formula	symmetry	system	observed	method	remark	result
Mg2O3Zn	P-3m1, No. 164	ε_biax = -1% in the (11-20) plane	-	SCAN	-	hole effective mass m_h* harmonically averaged over directions 1.112 m_0
CoMnNi2	P3m1, No. 156	-	-	PET-OMat-S (machine-learned potential)	-	incompressibility 146 GPa
HfO2	P3221, No. 154	-	-	SevenNet-l3i5+D3(BJ) (machine-learned potential)	doubtful	energy difference ΔE vs. the rutile-type polymorph 367.2 meV atom⁻¹
SrC2-II	C2/c	-3% uniaxial strain along [001]	unstrained SrC2 (C2/c): volume = 19.25 Å³/atom (diffraction)	PBE	-	volume 20 Å³ per atom
W2GeSi3	Amm2	+1.6% biaxial strain in the (001) plane	-	PET-OMat-S (machine-learned potential)	-	strain energy E_s 9.275 meV atom⁻¹; mean in-plane normal stress in the tension-positive convention 6.515 GPa
HfSe6Ti2	-	free-standing 2D crystal, lattice fixed to that of HfZr2Se6	-	HSE06	-	EA 5.0 eV
SSe3SnZr	P3m1, No. 156	-	-	PBE+D3(BJ)	-	volume 24 Å³ per atom
yavapaiite-type BaMoO8P2	-	-	-	PBEsol	-	shortest Ba–neighbor distance in the first coordination shell 2.791 angstrom; longest Ba bond length in the first coordination shell 3.150 angstrom
HgS2Sn	P4mm, No. 99	-	-	HSE03	-	calculated electronic band gap 0.0 eV
Ga2Al3As5	I-4m2	-1.6% biaxial strain in the (001) plane	-	CHGNet 0.3.0 (machine-learned potential)	-	volume 24 Å³ per atom
AuNiSn8	C222, No. 21	-	-	PBE	-	electronic DOS in a window of about ±0.2 eV centered on the Fermi energy 0.430 states/eV per atom
RuCuAl4	P21/m	+1.5% uniaxial strain along [001]	-	PBEsol	doubtful	stress along the uniaxial loading direction (positive for tension) 2.148 GPa